Simulation summary

Crystal, Symmetry, System, Method, Remark, V/N [Å3/atom], experiment
CoNiCu, "P3m1, #156", [11-20] axis strained uniaxially by -2.4%, EAM (force field), -, 11.2, -
Ru4Pt2NiAl7, "P4mm, #99", [110] axis strained uniaxially by +1.2%, PBEsol, -, 13.3, -
Rb2Cu2SeTe, P4mm, -, r2SCAN, -, 27.2, -
vacancy-ordered double perovskite Cs2HfCl6, -, -, MACE-MPA-0+D3(BJ) (machine-learned potential), -, 31.7, -
HfNb2TiC4, C2/m, -1.2% biaxial strain in the (001) plane, MACE-MPA-0 (machine-learned potential), -, 11.2, -
orthorhombic PtSi, -, +1.2% equibiaxial strain in (001), MACE-MPA-0 (machine-learned potential), -, 15.3, unstrained PtSi (Pnma): volume 14.95 Å³/atom (diffraction)
WSSe, "P-6m2, #187", -, PET-MAD-S 1.6+D3(BJ) (machine-learned potential), -, 19.3, -
ordered SrHf0.5Ti0.5O3, "P4/mcc, #124", -, PBEsol, -, 12.7, -
Ba2TiTaO6, "P4/mmm, #123", [001] axis strained uniaxially by +2.4%, PBEsol, -, 13.3, -
Nb2Se5, "I4/mmm, #139", under an applied pressure of 2 GPa, GFN1-xTB (tight binding), doubtful: it relaxed to a cell whose proportions differ from the given one's by over 8%, 35.9, -
ordered Ge0.3125Si0.6875, "Pm, #6", -1% equibiaxial strain in (001), GFN1-xTB (tight binding), -, 22.3, -
InS, P-6m2, -, r2SCAN+rVV10, -, 26.3, InS (Pnnm): volume 23.29 Å³/atom (diffraction)
ZrSe2, P-3m1, +1% uniaxial strain along [1-100], LDA, -, 24.1, -
body-centered cubic Mo, -, -, PBEsol, -, 15.4, volume 15.57 Å³/atom (diffraction)
CdB2HfO6, R-3, at 1.5 GPa, PBEsol, -, 10.7, -
Hf2Ti5IrSi8, "Pm, #6", -, r2SCAN, -, 15.1, -
Mg3GeO4, Cm, at 9 GPa, LDA, -, 9.8, -
IrRu3Si4, "Pm, #6", -, MACE-MPA-0 (machine-learned potential), -, 13.9, -
ordered HfS1.5Se0.5, "P3m1, #156", -, SevenNet-l3i5+D3(BJ) (machine-learned potential), -, 22.5, -
CoCu, "Pmmn, #59", -, RPBE, -, 11.9, -
HfZrTiN3, "P3m1, #156", +3% equibiaxial strain in (0001), PBEsol, -, 11.2, -
LuGa2AlO6, "R3, #146", R3 atomic arrangement with 46% mixed pairs, PBE, -, 10.5, -
beta-Ge3N4, P63/m, -, PBEsol, -, 12.4, -
NbWSe4, "P-6m2, #187", -, PBE+D3(BJ), -, 20.4, -
rock-salt GeSe, Fm-3m, -, RPBE, -, 23.4, GeSe (Pnma): volume 22.91 Å³/atom (diffraction)
gamma′-NbCo3, -, -, PBE, -, 12.0, -
BaPbSn2O6, "Amm2, #38", -4.5% equibiaxial strain in (100), r2SCAN, -, 13.1, -
CoFe, "Pm-3m, #221", [111] axis strained uniaxially by +3%, MACE-MPA-0 (machine-learned potential), -, 11.9, unstrained CoFe (Pm-3m): volume 11.66 Å³/atom (diffraction)
ordered Hf0.25Zr0.75Se2, "P-4m2, #115", under an applied pressure of 2 GPa, PET-MAD-S 1.6 (machine-learned potential), -, 23.8, -
AgCd, "Pm-3m, #221", -, MACE-MPA-0 (machine-learned potential), -, 19.4, volume 18.46 Å³/atom (diffraction)
perovskite SrTaNO2, "I4/mcm, #140", -, PET-MAD-S 1.6 (machine-learned potential), -, 13.0, -
MnCoPdNi, "Pmmm, #47", -3% equibiaxial strain in (100), PET-OMat-S (machine-learned potential), -, 12.2, -